First-principles data

Crystal; Symmetry; Case; Theory; Remark; Result; measured
hcp Sr; P63/mmc; -; r²SCAN+D4; -; "density of states within about 0.2 eV of the Fermi energy 1.344 states/eV per atom; average band velocity magnitude at E_F 3.190 10⁵ m/s"; -
TiTaO4; I41md; -; BLYP; -; magnetic moment per atom 0.2 μ_B/atom; -
B1 RbCl; -; neutral Rb(i), 32 atoms/cell; AM05; doubtful: the moment doesn't fit the electron count, so bands are partly filled on this k-mesh; "total spin moment m_s of the cell 0.750 Bohr magnetons; largest local magnetic moment (spin contribution) 0.075 Bohr magnetons"; -
Ti4AlSi3; I4/mmm; -; DFT (PBE); -; E_form -0.5 eV atom⁻¹; -
HfZrSi2SeS; P4mm; -; DFT (PBEsol); -; average volume per atom 17 A^3/atom; -
alpha-quartz GeO2 (0001); -; d_slab = 9.6 Å; DFT (r2SCAN); -; computed bandgap 3.9 eV; bulk GeO2 (hexagonal, quartz type, P3121): band gap = 6.6 eV
orthorhombic gallium aluminum antimonide (GaAl4Sb5); Imm2; -; PET-OMat-S (machine-learned potential); -; average volume per atom 30 A^3/atom; -
Sb4Se3SI4; Pm; -; PBE+D3(BJ); -; E_form -0.5 eV atom⁻¹; -
trigonal Al2GaB3N3P3 (10-10); P31m; d_slab = 14.3 Å; PW91; -; computed bandgap 1.4 eV; -
hexagonal AlB3N4; P-6m2; -; DFT-LDA; doubtful: the cell and its end members may not have kept one structure; ΔE_mix vs. P-6m2 BN and P-6m2 AlN 636.1 meV/atom; -
rhombohedral gallium indium oxide (GaInO3); R3c; -; SevenNet-l3i5 (machine-learned potential); -; E_form -1.7 eV atom⁻¹; -
rhombohedral Ga2TeSe; R3m; nanosheet, 3-layer; PBE+D3(BJ); -; conduction-band effective mass 0.14 m₀; -
SiGeC2; -; nanosheet; hybrid DFT (HSE06); -; conduction band minimum below the vacuum level 2.3 eV; -
orthorhombic AgCuPdSn intermetallic; Pmn21; -; PET-MAD-S 1.6 (machine-learned potential); -; lowest zone-center optical phonon frequency (negative if imaginary) 49.57 cm^-1; -
orthorhombic Nb2SC; Imm2; -; PET-MAD-S 1.6 (machine-learned potential); without LO-TO splitting; highest phonon wavenumber at q = 0 (without LO–TO splitting) 527 cm^-1; -
orthorhombic TiTaSiGe (1 0 0); Pmn21; d_slab = 7.0 Å; DFT (PBE); -; density of states within about 0.2 eV of the Fermi energy 0.787 states/eV per atom; -
TaNbC; P2/m; neutral Ta vacancy, 24-atom cell; DFT-LDA; -; density of states within about 0.4 eV of the Fermi energy 0.513 states/eV per atom; -
hexagonal MoSeTe; P-6m2; neutral V(Te), 24 atoms/cell; DFT (PBEsol); -; computed energy gap between occupied and unoccupied states 0.152 eV; -
tetragonal SnPbSeTe; I-4m2; -; MS2; doubtful: it includes the strain energy of another functional's geometry; E_form -0.3 eV atom⁻¹; -
C54 TiSi2; Fddd; -; DFT (PBE); -; density of states within about 0.4 eV of the Fermi energy 0.357 states/eV per atom; -
beta-RuP4; -; -; DFT (PBE); -; "cell parameter a 4.741 Å; cell length b 7.196 Å; cell parameter along the c axis 7.575 Å; mass per unit volume 4.743 g cm⁻³; mean nearest-neighbour (NN) spacing 2.223 Å; min. internuclear distance 2.171 Å"; a = 4.713 Å (diffraction, on the paper's own axes), density = 4.84 g/cm³ (h (triclinic), 298 K, X-ray density)
tetragonal tin fluoride (SnF2); P41212; -; DFT (PBE); -; average volume per atom 20 A^3/atom; SnF2 (P212121): volume = 18.11 Å³/atom (diffraction)
rock-salt RbH; Fm-3m; (110) surface, 8.4 Å film; DFT (PBEsol); -; computed bandgap 2.3 eV; bulk RbH (Fm-3m): optical gap = 4.91 eV (at an unstated temperature, by optical transmission)
monoclinic GeSiO4 (0 1 0); Pc; d_slab = 5.1 Å; PET-OMAD-S (machine-learned potential); -; specific surface energy 0.7 J/m²; -
monoclinic GaB6As; C2; neutral As(i), 32-atom cell, μ_i = μ_i(pure element); DFT (PBE); -; defect formation energy 2.2 eV; -
rhombohedral Cu3TaSeS3; R3m; -; DFT-LDA; -; conduction-band effective mass 1.13 m₀; -
triclinic hafnium zirconium titanium nitride (Hf3ZrTi2N6); P-1; Ru(Ti), 1 out of 4; DFT-LDA; doubtful: it includes the strain energy of another functional's geometry; energy of substitution 5.0 eV; -
rhombohedral Al2PAs (11-20); R3m; d_slab = 11.8 Å; vdW-DF-cx; -; conduction band minimum below the vacuum level 4.3 eV; -
orthorhombic GeSi3O8; Immm; neutral V(Si) (site 1 of 2), 36 atoms/cell; DFT (PBE); -; computed energy gap between occupied and unoccupied states 0.000 eV; -
cobalt phosphide (CoP); -; (100)-cut slab, approximately 8 Å thick; DFT (PBEsol); -; "cell parameter a 3.235 Å; cell length b 5.465 Å; mean nearest-neighbour (NN) spacing 2.184 Å; separation of the outermost nuclei along the surface normal 6.797 Å"; -
orthorhombic SnSiO4 (0 1 0); Cmmm; d_slab = 13.0 Å; MACE-MPA-0 (machine-learned potential); -; specific surface energy 1.1 J/m²; -
trigonal CoNiCu intermetallic; P3m1; Li(Cu), with 25% lithium; DFT (PBEsol); -; "density of states within about 0.4 eV of the Fermi energy 1.014 states/eV per atom; spin polarization near the Fermi level -64.28 %; total spin moment m_s of the cell 8.621 Bohr magnetons; largest local magnetic moment (spin contribution) 1.679 Bohr magnetons"; -